When V3PtN (Pmmm) is calculated with MACE-MPA-0 (machine-learned potential) (remark: without LO-TO splitting), the ω_max(Γ) is 525 cm-1.
We ran GGA-PBEsol on ordered Zr2BSn0.5Ge0.5 (P-6m2, #187) (remark: without LO-TO splitting) and found that its ω_max(Γ) is 562 cm-1.
When HfZrSnS6 (Cm, #8) is calculated with PET-MAD-S 1.6+D3(BJ) (machine-learned potential) (remark: without LO-TO splitting), the ω_max(Γ) is 340 cm-1.
We ran GGA-PBEsol on Pd2Ni3In3 (P-62m) (remark: without LO-TO splitting) and found that its ω_max(Γ) is 248 cm-1.
We ran SG4 on Ag2SnF6 (P-31m, #162) (at the lattice parameters of Na2SnF6) (remark: without LO-TO splitting) and found that its ω_max(Γ) is 565 cm-1.
We ran HSE on FePtNi (I4mm, #107) (remark: doubtful: it relaxed to a cell whose proportions differ from the given one's by over 8%; without LO-TO splitting) and found that its ω_max(Γ) is 266 cm-1.
We ran MACE-MPA-0 (machine-learned potential) on ZrAgIn (F-43m, #216) (remark: without LO-TO splitting) and found that its ω_max(Γ) is 156 cm-1.
We ran HISS on TaZnAl2 (I-4m2, #119) (remark: without LO-TO splitting) and found that its ω_max(Γ) is 381 cm-1.
When CsAuH2 (R-3m, #166) is calculated with GGA-PBEsol (remark: doubtful: it relaxed to a cell whose proportions differ from the given one's by over 8%; without LO-TO splitting), the ω_max(Γ) is 2063 cm-1.
When tetraphosphorus triselenide (P4Se3) (Pnma, #62) is calculated with HSE06+D3(BJ) (remark: without LO-TO splitting), the ω_max(Γ) is 518 cm-1.
We ran PET-OMat-S (machine-learned potential) on ordered AlP0.5As0.5 (R-3m, #166) ((0001) plane strained biaxially by +2.4%, remaining dimensions unchanged) (remark: without LO-TO splitting) and found that its ω_max(Γ) is 307 cm-1.
We ran PET-OMat-S (machine-learned potential) on ordered Mg0.4Zn0.6S0.6Te0.4 (R3m, #160) (+2% axial strain in the [1-100] direction) (remark: without LO-TO splitting) and found that its ω_max(Γ) is 346 cm-1.
We ran DFT-LDA on orthorhombic silicon disulfide (Ibam, #72) (-1.5% axial strain in the [100] direction) (remark: doubtful: it relaxed to a cell whose proportions differ from the given one's by over 8%; without LO-TO splitting) and found that its ω_max(Γ) is 622 cm-1. Measurements on unstrained SiS2 (bulk chain structure of edge-sharing tetrahedra, Ibam) find a highest zone-centre phonon of 630 cm⁻¹ (Raman).
We ran optB86b-vdW on PtS (P42/mmc) (-2.4% biaxial strain in the (110) plane, other dimensions held) (remark: without LO-TO splitting) and found that its ω_max(Γ) is 505 cm-1.
When Ti3WPd2 (Cmmm, #65) is calculated with EAM (force field) (remark: doubtful: it relaxed to a cell whose proportions differ from the given one's by over 8%; without LO-TO splitting), the ω_max(Γ) is 257 cm-1.
When ordered Mg0.5Hg0.5Se (I-42d, #122) is calculated with r²SCAN (remark: without LO-TO splitting), the ω_max(Γ) is 288 cm-1.
We ran GGA-PBEsol on Ba2SrAs2 (P-3m1, #164) (biaxially strained by +0.75% in the (0001) plane) (remark: without LO-TO splitting) and found that its ω_max(Γ) is 140 cm-1.
When cubic calcium ferrate(IV) (at the lattice parameters of SrFeO3) is calculated with HSE (remark: without LO-TO splitting), the ω_max(Γ) is 541 cm-1.
We ran PET-OMAD-S (machine-learned potential) on Ti2ZnGe3 (Amm2, #38) (remark: without LO-TO splitting) and found that its ω_max(Γ) is 307 cm-1.
When MgFePt2 (P4/mmm, #123) (biaxially strained by -0.5% in the (001) plane) is calculated with GGA-PBEsol (remark: without LO-TO splitting), the ω_max(Γ) is 307 cm-1.
We ran HSE on Be4Te3O (P-43m, #215) (remark: without LO-TO splitting) and found that its ω_max(Γ) is 574 cm-1.
When rubidium hydrosulfide (RbHS) (Cmcm, #63) (4.5 GPa) is calculated with r²SCAN (remark: without LO-TO splitting), the ω_max(Γ) is 2702 cm-1.
We ran vdW-DF2 on ordered Mg0.5Zn0.5Sr (P4/mmm, #123) (remark: without LO-TO splitting) and found that its ω_max(Γ) is 152 cm-1.
When zinc-blende BP (F-43m) (+4.5% shear strain between [110] and [001]) is calculated with r²SCAN (remark: without LO-TO splitting), the ω_max(Γ) is 845 cm-1. In the lab, unstrained BP (zinc blende, F-43m) shows a highest zone-centre phonon of 794 cm⁻¹ (300 K, Raman scattering).